Calculated properties

crystal  symmetry  method  remark  result  expt.
wurtzite CdSe  P63mc  r²SCAN+D4  -  formation energy -0.75 eV/atom  formation enthalpy -143.1 kJ/mol, or -0.7416 eV/atom (α, 298.15 K, selected value from second and third law evaluations, vapour pressure and EMF)
gadolinium gallium garnet (Gd₃Ga₅O₁₂)  Ia3̄d  r²SCAN+D4  -  spin moment of Gd 6.88 μB  -
BaCuTeF  P4/nmm  HSE06+D3  -  computed band gap 1.88 eV  band gap 2.3 eV (298 K, bulk sample)
Na2IrO3  C2/m  GGA-PBE  without LO-TO splitting  highest zone-center phonon frequency 535 cm-1  -
titanium beryllide (TiBe₁₂)  I4/mmm  GGA-PBE  -  formation energy -0.14 eV/atom  -
dithallium tritelluride (Tl₂Te₃)  Cc  RPBE  it relaxed far from the starting structure  lattice constant a 12.621 Å; lattice constant b 7.136 Å; lattice constant c 10.813 Å; cell angle β 120.57 degrees  -
NiPS3  C2/m  GGA-PBEsol  -  lattice constant a 5.728 Å; lattice constant b 9.919 Å; lattice constant c 6.649 Å; cell angle β 106.29 degrees  a = 5.812 Å (on the paper's own axes)
HfAg  P4/nmm  MS2  -  volume 18.8 Å³/atom  -
alpha-anhydrous borax  -  HSE06+D3  -  lattice constant a 6.480 Å; lattice constant b 8.528 Å; lattice constant c 10.378 Å; cell angle α 93.20 degrees; cell angle β 94.87 degrees; cell angle γ 90.53 degrees  -
K₃SmAs₂S₈  C2/c  r2SCAN meta-GGA  4f levels left out  computed least direct gap 2.22 eV  band gap 2.2 eV (UV/vis/NIR spectroscopy)
half-Heusler HfPdSn  -  GGA-PBE  -  formation energy -0.71 eV/atom  -
LaIn3  Pm-3m  vdW-DF2  -  lattice constant a 4.979 Å  a = 4.732 Å
fluorite-type lutetium dihydride  Fm3̄m  GGA-PBEsol  -  formation energy -0.75 eV/atom  formation enthalpy -208 kJ/mol
rocksalt silver(I) bromide  Fm3̄m  GGA-PBE  -  elastic constant C33 52.8 GPa; elastic constant C44 7.5 GPa; elastic constant C66 7.5 GPa  C44 7.25 GPa (cubic, single crystal, 298 K)
Cr2N  P-31m  optB86b-vdW  -  volume 9.5 Å³/atom  volume 9.97 Å³/atom (diffraction)
antimony telluroiodide (SbTeI)  C2/m  RPBE  it relaxed far from the starting structure  computed least direct gap 1.26 eV  -
bixbyite In2O3  Ia-3  vdW-DF3-opt2  -  volume 13.3 Å³/atom  volume 12.94 Å³/atom (diffraction)
NaCaB5O6(OH)6·5H2O  P-1  SCAN  -  isotropic shear modulus 19.7 GPa; isotropic Young's modulus 51.1 GPa; isotropic Poisson's ratio 0.295; elastic constant C11 86.8 GPa; elastic constant C12 20.3 GPa; elastic constant C13 22.0 GPa  -
filled skutterudite CaFe₄Sb₁₂  -  HSE06 hybrid DFT  -  formation energy -0.04 eV/atom  -
neodymium scandate (NdScO₃)  Pnma  r²SCANh  -  volume 12.9 Å³/atom  volume 12.91 Å³/atom (diffraction)
orthorhombic Ag₈GeS₆  -  optB86b-vdW  it relaxed far from the starting structure  lattice constant a 15.117 Å; lattice constant b 7.439 Å; lattice constant c 10.557 Å  a = 15.147, b = 7.47, c = 10.585 Å (298 K, powder XRD, on the paper's own axes)
hafnium germanate (HfGeO₄)  I4₁/a  optB86b-vdW  -  bulk modulus 229 GPa  bulk modulus 242 GPa
B2 ScAl  Pm-3m  r2SCAN meta-GGA  -  volume 19.1 Å³/atom  -
Sr3Ga3TaSi2O14  P321  r²SCAN0  -  volume 13.0 Å³/atom  volume 13.15 Å³/atom (diffraction)